{"formula": "orthorhombic tin monoselenide", "sg": "Pnma, no. 62", "case": "2D sheet, 2L", "xc": "DFT-LDA", "calculated E_g [eV]": 0.8, "observed": "SnSe (alpha phase, Pnma): band gap 1.4 eV (few layers, film, 6 layers, 4.2 K, scanning tunneling spectroscopy)"}
{"formula": "monoclinic W₂As₃", "sg": "C2/m, no. 12", "case": "Si_As center (site 2 of 3), x_Si = 5.56%", "xc": "DFT (PBE)", "a [Å]": 13.43, "b-axis length [Å]": 3.298, "lattice constant c [Å]": 9.668, "average distance from the dopant site to its 4 nearest neighbors [Å]": 2.563, "relative variation of the volume per atom [%]": -0.647}
{"formula": "tetragonal Ga₆TaY", "sg": "I4mm, no. 107", "case": "(1 0 0) facet, 10.0 Å thick film", "xc": "r2SCAN meta-GGA", "remark": "doubtful: it includes the strain energy of another functional's geometry", "specific surface energy [J/m²]": 1.1}
{"formula": "orthorhombic Sn₂CuAu", "sg": "Pnnm, no. 58", "case": "(0 0 1) facet, 4.3 Å thick film", "xc": "DFT-LDA", "remark": "doubtful: it includes the strain energy of another functional's geometry", "specific surface energy [J/m²]": 1.1}
{"formula": "monoclinic Ti₄N₄SO", "sg": "Cm, no. 8", "xc": "AM05", "remark": "doubtful: the cell and its end members may not have kept one structure", "ΔE_mix vs. Cmc21 Ti₂N₂O and Cmc21 Ti₂N₂S [meV/atom]": 2.789}
{"formula": "hexagonal Ga₂La", "sg": "P6/mmm, no. 191", "case": "Nᵢ⁰ center, 24-site supercell, μ_Ga at the Ga-rich limit", "xc": "MACE-MPA-0 (machine-learned potential)", "ΔE_f [eV]": -0.9}
{"formula": "monoclinic Cd₂MgS₃", "sg": "Cm, no. 8", "xc": "r2SCAN meta-GGA", "a [Å]": 7.104, "b-axis length [Å]": 12.31, "lattice constant c [Å]": 4.108, "density ρ [g/cm3]": 3.912, "avg. NN distance r_NN [Å]": 2.478, "average distance from S to its 4 nearest neighbors [Å]": 2.514}
{"formula": "monoclinic Ta₂Zr₃C₅", "sg": "C2/m, no. 12", "case": "Na_Zr center (site 2 of 2), substituted fraction x = 1/9", "xc": "r2SCAN+SOC", "remark": "doubtful: it includes the strain energy of another functional's geometry", "ΔE_sub [eV]": 4.5}
{"formula": "rhombohedral InSbTe₃", "sg": "R3m, no. 160", "case": "2D sheet, 3L", "xc": "PBE+D3(BJ)", "cleaving energy [J/m²]": 0.5}
{"formula": "W", "sg": "Im-3m", "case": "(111) surface, 5.5 Å film", "xc": "DFT (PBE)", "work function [eV]": 4.2, "observed": "work function 4.38 eV ((111) face, thermionic)"}
{"formula": "tetragonal Al₄CoRhRu₂", "sg": "P4/mmm, no. 123", "xc": "DFT (PBE)", "DOS within ~0.4 eV of E_F [states/eV per atom]": 0.471, "shear modulus (VRH average) [GPa]": 114.9, "E_VRH [GPa]": 288.3, "single-crystal elastic constant C11 [GPa]": 339.2, "single-crystal elastic constant C12 [GPa]": 126.5, "single-crystal elastic constant C13 [GPa]": 125.1}
{"formula": "rhombohedral ZrSiC₂", "sg": "R3m, no. 160", "case": "(112̄0) facet, 9.9 Å thick film", "xc": "LAK", "electron affinity χ [eV]": 2.8}
{"formula": "GeSi3", "sg": "Amm2", "case": "neutral Ge interstitial, under +0.75% of biaxial strain in the (11-20) plane, 32-atom cell, Ge-rich", "xc": "DFT-LDA", "remark": "doubtful: it includes the strain energy of another functional's geometry", "ΔE_f [eV]": 3.0}
{"formula": "rhombohedral ordered ZnS₀.₂Se₀.₄Te₀.₄", "sg": "R3m, no. 160", "case": "(112̄0) facet, 4.1 Å thick film", "xc": "DFT (PBE)", "avg. NN distance r_NN [Å]": 2.411, "slab thickness d between the centres of the outermost atoms [Å]": 2.878, "shortest interatomic distance d_min [Å]": 2.274}
{"formula": "trigonal Al₂NP", "sg": "P3m1, no. 156", "case": "(112̄0) facet, 3.5 Å thick film", "xc": "LAK", "electron affinity χ [eV]": 2.9}
{"formula": "rhombohedral AgLaF₄", "sg": "R3̄m, no. 166", "case": "(112̄0) facet, 8.3 Å thick film", "xc": "PBEsol+D3(BJ)", "specific surface energy [J/m²]": 0.8}
{"formula": "orthorhombic Mo₂Ta", "sg": "Cmcm, no. 63", "case": "(0 0 1) facet, 4.5 Å thick film", "xc": "EAM (force field)", "specific surface energy [J/m²]": 2.2}
{"formula": "WS2", "case": "sheet", "xc": "DFT (PBEsol)", "a [Å]": 3.146, "out-of-plane distance between the outermost atoms [Å]": 3.134}
{"formula": "orthorhombic Al₆PAs₃Sb₂", "sg": "Pmm2, no. 25", "case": "v_As⁰ center (site 2 of 3), 24-atom supercell", "xc": "HSE06 hybrid DFT", "remark": "doubtful", "net μ_spin per cell [μB]": 0.000, "maximum local spin moment [μB]": 0.000}
{"formula": "tetragonal ordered In₀.₅Ga₀.₅Te", "sg": "I4/mcm, no. 140", "case": "Sn_Ga center, substituted fraction x = 1/8", "xc": "DFT (PBEsol)", "remark": "doubtful: the moment doesn't fit the electron count, so bands are partly filled on this k-mesh", "net μ_spin per cell [μB]": 0.726, "maximum local spin moment [μB]": 0.080}
{"formula": "orthorhombic NiCoB", "sg": "Fmmm, no. 69", "xc": "DFT (PBEsol)", "a [Å]": 4.152, "b-axis length [Å]": 6.935, "lattice constant c [Å]": 6.987, "density ρ [g/cm3]": 8.481, "avg. NN distance r_NN [Å]": 2.097, "shortest interatomic distance d_min [Å]": 2.076}
{"formula": "trigonal ordered Ga₀.₇₅Al₀.₂₅As", "sg": "P3m1, no. 156", "case": "(112̄0) facet, 6.1 Å thick film", "xc": "DFT (PBE)", "ionization potential (IP) [eV]": 5.3}
{"formula": "Li2Mg3As2S", "sg": "P4/mmm", "case": "I substituting for S, 1 in 4", "xc": "PBE+D3", "DOS within ~0.4 eV of E_F [states/eV per atom]": 0.161}
{"formula": "TaNbCN", "sg": "P3m1", "case": "(11-20) surface, 4.5 Å film", "xc": "DFT (PBEsol)", "work function [eV]": 4.1}
{"formula": "cubic Cu₃Ag₂Se₄", "sg": "P4̄3m, no. 215", "case": "Ca_Ag center (site 1 of 2), substituted fraction x = 1/8", "xc": "DFT (PBEsol)", "ΔE_sub [eV]": -2.4}
{"formula": "monoclinic InBi₂SbTe₆", "sg": "Cm, no. 8", "case": "2D sheet, layer number N = 1", "xc": "r2SCAN+D3(BJ)", "cleaving energy [J/m²]": 0.3}
{"formula": "rock-salt titanium nitride", "sg": "Fm3̄m, no. 225", "case": "(0 0 1) facet, 8.4 Å thick film", "xc": "DFT (PBE)", "remark": "doubtful: it includes the strain energy of another functional's geometry", "specific surface energy [J/m²]": 1.2}
{"formula": "cubic aluminum antimonide", "case": "(1 1 0) facet, 8.8 Å thick film", "xc": "HSE06@PBE", "calculated direct gap E_g,dir [eV]": 1.856, "observed": "bulk AlSb (F-43m): smallest direct gap 2.2 eV"}
{"formula": "rhombohedral ordered Mg₀.₅Cd₀.₅Te", "sg": "R3m, no. 160", "case": "vanadium at the Cd position, 25% V doping, in-plane biaxial strain of +0.75%, (0001) orientation (pseudocubic {111})", "xc": "HSE06 hybrid DFT", "calculated HOMO-LUMO gap [eV]": 0.000, "net μ_spin per cell [μB]": 3, "maximum local spin moment [μB]": 2.668}
{"formula": "PdTaNbS6", "sg": "Cm", "case": "neutral Ta interstitial, 27-atom cell", "xc": "DFT (PBE)", "DOS within ~0.4 eV of E_F [states/eV per atom]": 0.299}
{"formula": "orthorhombic molybdenum trisulfide", "sg": "Imma, no. 74", "xc": "GFN1-xTB (tight binding)", "DOS within ~0.4 eV of E_F [states/eV per atom]": 0.554}
{"formula": "Hf2CN", "sg": "R-3m", "case": "neutral C vacancy, 32-atom cell, from the pure elements", "xc": "DFT (PBEsol)", "ΔE_f [eV]": 1.8}